{"compound": "SrSiN2", "space_group": "P21/c", "method": "evGW0 from r²SCAN", "least direct gap by evGW0 [eV]": 4.97, "experiment": "band gap 4.2 eV (powder, diffuse reflectance)"}
{"compound": "Ba₂AuBi", "space_group": "No. 225", "method": "evGW0 from r²SCAN", "least direct gap by evGW0 [eV]": 1.44}
{"compound": "PbSbO2I", "space_group": "I4mm", "method": "evGW0 from r²SCAN", "least direct gap by evGW0 [eV]": 3.10, "experiment": "PbSbO2I (alloy, I4/mmm): band gap 2.48 eV (UV/Vis diffuse reflectance)"}
{"compound": "Ta₃O₆N", "space_group": "No. 8", "method": "evGW0 from r²SCAN", "least direct gap by evGW0 [eV]": 4.18}